First-principles data

compound  symmetry  case  method  work function [eV]  expt.
orthorhombic Ba₃Sr₂Pd(100) surface  Immm  8.7 Å thick  DFT-LDA  2.62  -
orthorhombic tungsten(IV) telluride  -  atomically thin sheet, 1 monolayer  mBEEF  4.72  WTe2 (Pmn21): work function 4.9 eV ((001) face, laser ARPES)